First-principles data

PBEsol run on SnCdNa2 in P63/mmc, hexagonal finished: lattice constant a = 4.947 Å, unit-cell parameter c = 10.03 Å, mass per unit volume = 4.327 g/cm³, mean NN distance = 3.075 Å; vs lab value: a = 4.99, c = 10.111 Å (diffraction)
PBEsol run on LiNa5S6 in Amm2, orthorhombic, (010) plane strained biaxially by +0.8% finished: lattice constant a = 5.238 Å, b = 12.88 Å, unit-cell parameter c = 7.564 Å, mass per unit volume = 2.045 g/cm³, mean NN distance = 2.487 Å, shortest S–neighbor distance in the first coordination shell = 2.126 Å
PBEsol run on Pd3Rb2Se4 in Fddd, orthorhombic, under uniaxial strain of -1% in the [010] direction finished: lattice constant a = 6.377 Å, b = 10.97 Å, unit-cell parameter c = 27.04 Å, mass per unit volume = 5.663 g/cm³, mean NN distance = 2.709 Å, shortest Rb–neighbor distance in the first coordination shell = 3.611 Å; vs lab value: Pd3Rb2Se4 (Fddd): a = 11.076 Å (Guinier X-ray powder diffraction, on the paper's own axes)
r2SCAN run on Mo3W4N7 in P-6m2, hexagonal, (11-20) plane strained biaxially by +1.2% finished: lattice constant a = 2.882 Å, unit-cell parameter c = 20.42 Å, mass per unit volume = 12.80 g/cm³, mean NN distance = 2.177 Å, shortest Mo–neighbor distance in the first coordination shell = 2.238 Å, largest Mo–ligand distance in the first coordination shell = 2.279 Å
PBEsol run on CaI2 in Pnnm, +0.8% uniaxial strain along [010] finished: lattice constant a = 6.977 Å, b = 7.543 Å, unit-cell parameter c = 4.541 Å, mass per unit volume = 4.084 g/cm³, mean NN distance = 3.088 Å, shortest I–neighbor distance in the first coordination shell = 3.088 Å; vs lab value: unstrained CaI2 (P-3m1): density 3.96 g/cm³ (288 to 298 K)
r2SCAN run on SnSi5C2Ge4 in Cm, monoclinic finished: lattice constant a = 16.19 Å, b = 3.707 Å, unit-cell parameter c = 7.462 Å, mass per unit volume = 4.371 g/cm³, mean NN distance = 2.131 Å, lattice parameter β (conventional cell) = 103.3 degrees
LDA run on ordered CdS0.5Se0.5 in P4/mmm, tetragonal, P = 8 GPa finished: lattice constant a = 3.764 Å, unit-cell parameter c = 5.333 Å, mass per unit volume = 7.382 g/cm³, mean NN distance = 2.662 Å, shortest Cd–neighbor distance in the first coordination shell = 2.662 Å, largest Cd–ligand distance in the first coordination shell = 2.666 Å
PBEsol run on ZrHfN2F2 in P-4m2, tetragonal finished: lattice constant a = 3.625 Å, unit-cell parameter c = 5.127 Å, mass per unit volume = 8.276 g/cm³, mean NN distance = 2.218 Å
PBE+D3(BJ) run on MoSSe in P-6m2, hexagonal, (0001) plane strained biaxially by +1% finished: lattice constant a = 3.243 Å, unit-cell parameter c = 12.35 Å, mass per unit volume = 6.111 g/cm³, mean NN distance = 2.471 Å, shortest Se–neighbor distance in the first coordination shell = 2.521 Å, largest Se–ligand distance in the first coordination shell = 2.521 Å
PBE run on ZrMoN2 in R-3m finished: lattice constant a = 3.195 Å, unit-cell parameter c = 15.03 Å, mass per unit volume = 8.073 g/cm³, mean NN distance = 2.226 Å
PBEsol run on Sn2PdAu in P-31m, trigonal, P = 2 GPa finished: lattice constant a = 7.162 Å, unit-cell parameter c = 5.557 Å, mass per unit volume = 10.91 g/cm³, mean NN distance = 2.754 Å, shortest Au–neighbor distance in the first coordination shell = 2.751 Å, largest Au–ligand distance in the first coordination shell = 2.779 Å
PBE run on thortveitite-type magnesium pyroarsenate, under uniaxial strain of -1% in the [100] direction finished: lattice constant a = 6.548 Å, b = 8.701 Å, unit-cell parameter c = 4.849 Å, mass per unit volume = 3.829 g/cm³, mean NN distance = 1.777 Å, shortest As–neighbor distance in the first coordination shell = 1.705 Å; vs lab value: Mg2As2O7 (C2/m): a = 6.567, b = 8.524, c = 4.739 Å (X-ray diffraction, on the paper's own axes); unstrained Mg2As2O7 (thortveitite type, C2/m): density 3.982 g/cm³ (directly measured density)
PBE run on CdHgTe2 in P3m1, P3m1 order with 38% unlike pairs finished: lattice constant a = 4.691 Å, unit-cell parameter c = 30.75 Å, mass per unit volume = 6.438 g/cm³, mean NN distance = 2.874 Å
rev-vdW-DF2 run on ordered Mo0.5W0.5Te2 in C2/m, monoclinic, under uniaxial strain of +1.2% in the [010] direction finished: lattice constant a = 28.75 Å, b = 3.578 Å, unit-cell parameter c = 6.110 Å, mass per unit volume = 8.546 g/cm³, mean NN distance = 2.731 Å, shortest W–neighbor distance in the first coordination shell = 2.731 Å
PBE+D3(BJ) run on Hf2TaS5Se in P3m1 finished: lattice constant a = 3.527 Å, unit-cell parameter c = 17.45 Å, mass per unit volume = 6.867 g/cm³, mean NN distance = 2.526 Å, shortest Ta–neighbor distance in the first coordination shell = 2.492 Å, largest Ta–ligand distance in the first coordination shell = 2.620 Å
PBEsol run on MoW6Ta in P2/m, monoclinic, (001) plane strained biaxially by -1% finished: lattice constant a = 2.715 Å, b = 4.432 Å, unit-cell parameter c = 10.48 Å, mass per unit volume = 18.24 g/cm³, mean NN distance = 2.715 Å, shortest Ta–neighbor distance in the first coordination shell = 2.715 Å
PBE run on In6GaSb7 in R3m, -0.8% biaxial strain in the (0001) plane finished: lattice constant a = 4.615 Å, unit-cell parameter c = 80.12 Å, mass per unit volume = 5.431 g/cm³, mean NN distance = 2.821 Å, shortest Ga–neighbor distance in the first coordination shell = 2.700 Å, largest Ga–ligand distance in the first coordination shell = 2.782 Å
PBE run on ordered Ga0.75Al0.25As in P3m1, trigonal, P = 1 GPa finished: lattice constant a = 4.041 Å, unit-cell parameter c = 13.30 Å, mass per unit volume = 4.729 g/cm³, mean NN distance = 2.478 Å, shortest Al–neighbor distance in the first coordination shell = 2.471 Å, largest Al–ligand distance in the first coordination shell = 2.481 Å
PBE+D3(BJ) run on ZrHf2Se6 in P-3m1, trigonal finished: lattice constant a = 3.725 Å, unit-cell parameter c = 18.18 Å, mass per unit volume = 7.010 g/cm³, mean NN distance = 2.674 Å, shortest Se–neighbor distance in the first coordination shell = 2.671 Å, largest Se–ligand distance in the first coordination shell = 2.680 Å
r2SCAN run on TiNb2HfO8 in Pm, monoclinic, under uniaxial strain of +1.2% in the [100] direction finished: lattice constant a = 4.856 Å, b = 3.033 Å, unit-cell parameter c = 9.512 Å, mass per unit volume = 6.403 g/cm³, mean NN distance = 1.996 Å, shortest Ti–neighbor distance in the first coordination shell = 1.952 Å
r2SCAN run on W2MoO9 in P-3m1, +3% uniaxial strain along [0001] finished: lattice constant a = 5.320 Å, unit-cell parameter c = 6.784 Å, mass per unit volume = 6.067 g/cm³, mean NN distance = 1.905 Å, shortest Mo–neighbor distance in the first coordination shell = 1.902 Å, largest Mo–ligand distance in the first coordination shell = 1.902 Å
PBEsol run on ordered Al1.5Ga0.5O3 in R3, rhombohedral finished: lattice constant a = 4.835 Å, unit-cell parameter c = 13.13 Å, mass per unit volume = 4.623 g/cm³, mean NN distance = 1.874 Å
PBEsol run on ordered AlAs0.2Sb0.8 in R3m, rhombohedral, (0001) plane strained biaxially by +2% finished: lattice constant a = 4.381 Å, unit-cell parameter c = 52.03 Å, mass per unit volume = 4.014 g/cm³, mean NN distance = 2.625 Å, shortest Al–neighbor distance in the first coordination shell = 2.472 Å, largest Al–ligand distance in the first coordination shell = 2.680 Å
PBE+U run on Ni2Bi2SrO7 in C2, monoclinic finished: lattice constant a = 9.777 Å, b = 5.410 Å, unit-cell parameter c = 8.358 Å, lattice parameter β (conventional cell) = 112.8 degrees
PBEsol run on ordered Hg0.5Zn0.5Te in R3m, rhombohedral, (0001) plane strained biaxially by +3% finished: lattice constant a = 4.580 Å, unit-cell parameter c = 21.39 Å, mass per unit volume = 6.682 g/cm³, mean NN distance = 2.703 Å, shortest Hg–neighbor distance in the first coordination shell = 2.814 Å, largest Hg–ligand distance in the first coordination shell = 2.817 Å
PBEsol run on MnCdCl4, nanosheet finished: lattice constant a = 3.715 Å, b = 6.466 Å, mean NN distance = 2.537 Å, vertical height h between the lowest and highest atoms = 2.845 Å, shortest Cd–neighbor distance in the first coordination shell = 2.608 Å, largest Cd–ligand distance in the first coordination shell = 2.625 Å
PBEsol run on TaZrC2 in R-3m, rhombohedral, under uniaxial strain of -1.2% in the [0001] direction finished: lattice constant a = 3.217 Å, unit-cell parameter c = 15.61 Å, mass per unit volume = 10.54 g/cm³, mean NN distance = 2.249 Å, shortest Zr–neighbor distance in the first coordination shell = 2.309 Å, largest Zr–ligand distance in the first coordination shell = 2.309 Å
PBEsol run on AlAgCo in I4mm, tetragonal finished: lattice constant a = 2.886 Å, unit-cell parameter c = 9.646 Å, mass per unit volume = 8.009 g/cm³, mean NN distance = 2.487 Å
PBE run on AlTiBi2O6 in P4/mmm, tetragonal, P = 3 GPa finished: lattice constant a = 3.875 Å, unit-cell parameter c = 7.727 Å, mass per unit volume = 8.428 g/cm³, mean NN distance = 2.065 Å, shortest Bi–neighbor distance in the first coordination shell = 2.655 Å, largest Bi–ligand distance in the first coordination shell = 2.819 Å
PBEsol run on VAlSe4, nanosheet finished: lattice constant a = 3.335 Å, b = 6.112 Å, mean NN distance = 2.476 Å, vertical height h between the lowest and highest atoms = 3.054 Å, shortest V–neighbor distance in the first coordination shell = 2.470 Å, largest V–ligand distance in the first coordination shell = 2.471 Å
PBE+U run on Nb2Cr2SrO9 in Cmc21, orthorhombic finished: lattice constant a = 24.20 Å, b = 5.609 Å, unit-cell parameter c = 5.551 Å
r2SCAN run on SnPt2Li in P63/mmc, hexagonal finished: lattice constant a = 4.465 Å, unit-cell parameter c = 8.169 Å, mass per unit volume = 12.14 g/cm³, mean NN distance = 2.685 Å, shortest Li–neighbor distance in the first coordination shell = 2.732 Å, largest Li–ligand distance in the first coordination shell = 3.289 Å